Calculated properties

Q: What does HSE06 hybrid DFT give for CV2 (#164) (under uniaxial strain of +1.2% in the [0001] direction)?
A: The computed band gap E_g is 0.0 eV.
As measured, unstrained VC0.5 (alloy, orthorhombic, Pbcn) has a band gap of 0 eV (a metal, no gap).

Task: estimate the rev-vdW-DF2 result for P8Te9 (R-3m).
Answer: atomic volume 24 A^3/atom

Q: What does GGA-PBEsol give for Na2Se5 (#12)?
A: The median optical transition energy is 1.974 eV.

Task: estimate the GFN1-xTB (tight binding) result for SnMo3SSe7 (P3m1) (remark: doubtful: it relaxed to a cell whose proportions differ from the given one's by over 8%; without LO-TO splitting).
Answer: highest optical phonon frequency at Γ 351 1/cm

Task: estimate the GW (G₀W₀@r²SCAN) result for HSeY (#187).
Answer: computed band gap E_g 2.7 eV

Q: What does SCAN0 give for C16H12N8Se2 (#2) (pressurized to 1.5 GPa)?
A: The computed minimum vertical band gap is 3.664 eV.

Task: estimate the r²SCAN+D3(BJ) result for C8H8I4 (#14) ([010] axis strained by +3%, remaining dimensions unchanged).
Answer: average electron effective mass 1.84 mₑ

Task: estimate the BEEF-vdW result for RhCuAl3 (I4mm).
Answer: atomic volume 14 A^3/atom

Q: What does r²SCAN+rVV10 give for CoFe7 (#225)?
A: The spin polarization near E_F is -71.95 % and the largest local spin magnetic moment μ_spin is 2.899 μ_B.

Task: estimate the HSE06 hybrid DFT result for Ba3La6CoIr2 (P-31m).
Answer: E_form -0.3 eV atom⁻¹

Task: estimate the TASK result for C7H8Cl2O4 (#5) (pressurized to 4 GPa) (remark: doubtful).
Answer: hole effective mass m_h* harmonically averaged over directions 6.335 mₑ

Task: estimate the r2SCAN meta-GGA result for CrN4TiW2 (#156) (P3m1 ordering, 4% unlike pairs).
Answer: E_form -0.7 eV atom⁻¹

Q: What does PBEsol0 give for Cl6InY (#12)?
A: The computed band gap E_g is 5.8 eV.

Q: What does PET-OMAD-S (machine-learned potential) give for Ti3Mo5 (Imm2) (remark: without LO-TO splitting)?
A: The highest optical phonon frequency at Γ is 284 1/cm.

Q: What does GGA-PBEsol give for HfZrO4 (I41/a)?
A: The cell length a is 5.048 Å, the lattice parameter c is 10.31 Å, the density is 8.438 g/cm3, the ⟨d_NN⟩ is 2.060 Å, the shortest Hf nearest-neighbour distance is 2.056 Å and the longest Hf bond length in the first coordination shell is 2.056 Å.

Q: What does PET-OMAD-S (machine-learned potential) give for Hg3Se4Te2Zn3 (#156)?
A: The atomic volume is 27 A^3/atom.

Task: estimate the HSE06 hybrid DFT result for Al5As4InP2 (#156) ((0001) biaxial strain, ε = -0.5%).
Answer: cell length a 3.990 Å, lattice parameter c 19.74 Å, density 3.730 g/cm3, ⟨d_NN⟩ 2.426 Å, shortest Al nearest-neighbour distance 2.371 Å and longest Al bond length in the first coordination shell 2.456 Å

Q: What does r2SCAN meta-GGA give for Hf7Ta (#139) (remark: without LO-TO splitting)?
A: The highest optical phonon frequency at Γ is 139 1/cm.

Task: estimate the HSE06 hybrid DFT result for CrF4Li2 (#12).
Answer: computed band gap E_g 4.3 eV

Task: estimate the MACE-MPA-0 (machine-learned potential) result for Li7Pt2 (P-31m).
Answer: E_form -0.3 eV atom⁻¹

Q: What does r2SCAN meta-GGA give for Al2C3MgNb6 (#9)?
A: The density of states within about 0.4 eV of the Fermi energy is 0.362 states/eV per atom and the ΔE relative to the Cm ordered structure (67% unlike pairs) is 0.064 meV per atom.

Q: What does EAM (force field) give for monoclinic Ni3Ta?
A: The atomic volume is 12 A^3/atom.
Measurements on Ni3Ta (Pmmn) find a volume of 12.22 Å³/atom (diffraction).

Q: What does MACE-MPA-0 (machine-learned potential) give for BaGaO3 (#221)?
A: The atomic volume is 13 A^3/atom.

Q: What does GGA-PBEsol give for Ca3Hf2Se7 (#139)?
A: The atomic volume is 27 A^3/atom.